Benchmark for Pd2In3 (P-3m1)

### Lattice constant c
| source | value | notes |
|---|---|---|
| expt. | 5.49 Å | D5_13 |
| expt. | 5.512 Å | D5_13 |
| PBE0 | 5.541 Å | calculated |
| LDA | 5.448 Å | calculated |
| vdW-DF-cx | 5.55 Å | calculated |
| HSEsol | 5.483 Å | calculated |
| SCAN | 5.537 Å | calculated |
| HSE06+D3 | 5.466 Å | calculated |
| rVV10 | 5.681 Å | calculated |
| optB86b-vdW | 5.582 Å | calculated |
| r2SCAN+rVV10 | 5.516 Å | calculated |
| PBEsol | 5.527 Å | calculated |
| vdW-DF3-opt2 | 5.583 Å | calculated |
| r2SCAN | 5.572 Å | calculated |
| HSE06 | 5.532 Å | calculated |
| PBE | 5.62 Å | calculated |

### Formation energy
| source | value | notes |
|---|---|---|
| expt. | -276.1 kJ/mol, or -0.5724 eV/atom | formation enthalpy, powder, 320 K, tin solution calorimetry |
| expt. | -276.2 kJ/mol, or -0.5726 eV/atom | formation enthalpy, powder, 320 K, liquid-tin solution calorimetry |
| expt. | -285 kJ/mol, or -0.5908 eV/atom | formation enthalpy, 300 K, high-temperature direct drop calorimetry |
| PBE+D3 | -0.46 eV/atom | calculated |
| r2SCAN+SOC | -0.553 eV/atom | calculated |
| PBE | -0.465 eV/atom | calculated |
| LDA | -0.521 eV/atom | calculated |
| revPBE+D3 | -0.433 eV/atom | calculated |
| vdW-DF3-opt2 | -0.462 eV/atom | calculated |
| r2SCAN | -0.556 eV/atom | calculated |
| r2SCAN+rVV10 | -0.558 eV/atom | calculated |
| PBEsol | -0.5 eV/atom | calculated |
| HSE06 | -0.656 eV/atom | calculated |
| vdW-DF2 | -0.338 eV/atom | calculated |
| revTPSS | -0.498 eV/atom | calculated |
| PBE0 | -0.667 eV/atom | calculated |
| WC | -0.477 eV/atom | calculated |

### Lattice constant a
| source | value | notes |
|---|---|---|
| expt. | 4.52 Å | D5_13 |
| expt. | 4.535 Å | D5_13 |
| expt. | 4.53 Å | D5_13 type |
| expt. | 4.537 Å | - |
| PBEsol | 4.527 Å | calculated |
| vdW-DF3-opt2 | 4.558 Å | calculated |
| MS2 | 4.528 Å | calculated |
| revPBE+D3 | 4.528 Å | calculated |
| revPBE | 4.659 Å | calculated |
| LAK | 4.665 Å | calculated |
| PBE0 | 4.566 Å | calculated |
| LDA | 4.486 Å | calculated |
| PBE | 4.61 Å | calculated |
| r2SCANh | 4.554 Å | calculated |
| SCAN | 4.528 Å | calculated |
| r2SCAN | 4.553 Å | calculated |
| HSE06+D3 | 4.484 Å | calculated |
| HSE06 | 4.571 Å | calculated |